With HSE06+D3, we obtain for cubic ferrous aluminate (Fd-3m) (remark: D3 may have made this false) an E_form of -2.81 eV per atom. In the lab, it shows a formation enthalpy of -470 kcal/mol (298 K).

Calculations on η-TiNi3 (P63/mmc) with HSE06+D3 yield an E_form of -0.48 eV per atom. Experimentally, TiNi3 (P63/mmc) has a formation enthalpy of -139.3 kJ/mol (hexagonal, 298 K).

Calculations on monoclinic niobium(V) fluoride (C2/m) with BEEF-vdW, with its ensemble's spread yield an E_form of -3.20 eV per atom. Measurements on it find a formation enthalpy of -1814 kJ/mol (at 298 K, by fluorine combustion calorimetry).

With rev-vdW-DF2, we obtain for anglesite (plumbous sulfate) (Pnma) an E_form of -1.53 eV per atom. Measurements on it find a formation enthalpy of -919.94 kJ/mol (anglesite, 298 K).

Calculations on Sr3Cu2Sc2O5S2 (I4/mmm) with r2SCAN0 yield an E_form of -2.74 eV per atom.

With vdW-DF3-opt2, we obtain for C15 HfMo2 an E_form of -0.15 eV per atom. In experiments on it, the formation enthalpy is -19.2 kJ/mol (powder, high-temperature direct synthesis calorimetry).

Calculations on hexagonal Fe2BP3O12 (P63/m) with GGA-PBEsol yield an E_form of -2.02 eV per atom.

With revTPSS, we obtain for monoclinic Pb2Nb2O3(SeO3)4 (C2/c) an E_form of -1.43 eV per atom.

Calculations on rutile-type iron difluoride with revPBE+D3 (remark: D3 may have made this false) yield an E_form of -1.89 eV per atom. Measurements on FeF2 (P42/mnm) find a formation enthalpy of -168 kcal/mol (rutile).

With vdW-DF3-opt2, we obtain for triclinic Hg7InS6Cl5 (P-1) an E_form of -0.52 eV per atom.

Calculations on B19 TiPd (Pmma) with GGA-PBEsol yield an E_form of -0.57 eV per atom.

With r2SCAN+rVV10, we obtain for B2 PdIn an E_form of -0.58 eV per atom. In experiments on PdIn (Pm-3m), the formation enthalpy is -122.8 kJ/mol (powder, 320 K, liquid-tin solution calorimetry).

Calculations on AuCu3-type uranium trialuminide with GGA-PBE yield an E_form of -0.16 eV per atom. In experiments on it, the formation enthalpy is -105 kJ/mol (give or take 0.024, at 293 K, by solution calorimetry).

Calculations on monoclinic dimercury sulfate (P2/c) with vdW-DF3-opt2 yield an E_form of -1.01 eV per atom. When Hg2SO4 (P2/c) is measured, the formation enthalpy is -741.99 kJ/mol, or -1.0986 eV/atom (298 K).

With r²SCAN, we obtain for β-gallium sesquioxide (C2/m) an E_form of -2.07 eV per atom. As measured, Ga2O3 (C2/m) has a formation enthalpy of -1089.1 kJ/mol (β, monoclinic).

Calculations on alpha-Ta5Si3 (I4/mcm) with OFR2 yield an E_form of -0.60 eV per atom. Experimentally, Ta5Si3 (I4/mcm) has a formation enthalpy of -334.7 kJ/mol (tetragonal, 298 K).

With PBE+U, we obtain for Na2W2O7 (Cmce) an E_form of -2.26 eV per atom. When it is measured, the formation enthalpy is -574.8 kcal/mol (298 K).

With PBE+D3, we obtain for B2 TiCo (Pm-3m) an E_form of -0.42 eV per atom. As measured, it has a formation enthalpy of -82.6 kJ/mol (298 K, direct synthesis calorimetry).

With r2SCAN+D3, we obtain for orthorhombic RuGa2 (Fddd) an E_form of -0.47 eV per atom. In experiments on it, the formation enthalpy is -123 kJ/mol, or -0.425 eV per atom (give or take 0.017, by direct synthesis calorimetry).

With HSE, we obtain for smithsonite (ZnCO3) (R-3c) an E_form of -1.50 eV per atom. Experiment gives it a formation enthalpy of -194.2 kcal/mol (precipitated).

Calculations on hexagonal PbTaSe2 (P-6m2) with revPBE+D3 yield an E_form of -0.68 eV per atom.

With RPA, we obtain for orthorhombic strontium dihydroxide (Pnma) (on the r2SCAN structure) an E_form of -1.98 eV per atom. As measured, it has a formation enthalpy of -1.989 eV/atom (298 K).

With LAK, we obtain for C14 TiCr2 (P63/mmc) an E_form of 0.23 eV per atom.

With RPBE, we obtain for Y3Fe5O12 garnet an E_form of -2.04 eV per atom. Experimentally, it has a formation enthalpy of -4980 kJ/mol, or -2.58 eV/atom (cubic garnet, powder, 298 K, oxide melt drop solution calorimetry).